Computed values

| Compound | Symmetry | System | Theory | Result | lab value |
|---|---|---|---|---|---|
| Cs2F6Pb | P-3m1 | - | vdW-DF3-opt2 | compression modulus 26 GPa | - |
| Al2GaLuO6 | R3m | - | AK13 | mean high-frequency relative permittivity 3.398; direction-averaged n(0) 1.843; birefringence (n_e − n_o) -0.053 | - |
| α-C2Y | - | under biaxial strain of -1% in the (001) plane | HSE06 hybrid DFT | computed electronic band gap 0.00 eV | unstrained C2Y (I4/mmm): band gap 0 eV (a metal, no gap) |
| ordered In0.25Ga0.75As0.5Sb0.5 | Amm2 | - | GGA-PBEsol | compression modulus 55 GPa | - |
| chalcopyrite AgGaTe2 | - | under biaxial strain of +3% in the (110) plane | HSE06 hybrid DFT | computed direct gap E_g,dir 1.046 eV; elastic strain energy 13.25 meV per atom; mean in-plane normal stress in the tension-positive convention 2.234 GPa | unstrained AgGaTe2 (chalcopyrite, I-42d): band gap 1.32 eV (direct) |
| Mg4Zn4S5Se3 | R3m | - | r2SCAN meta-GGA | volume 22.3 Å³ per atom | - |
| AgAl3 | Cmcm | - | rMS-RPBEl | density of electronic states g(E) within roughly 0.2 eV on either side of the Fermi level 0.353 states/eV per atom | - |
| Ti2V | P-3m1 | - | DFT-LDA | volume 14.7 Å³ per atom | - |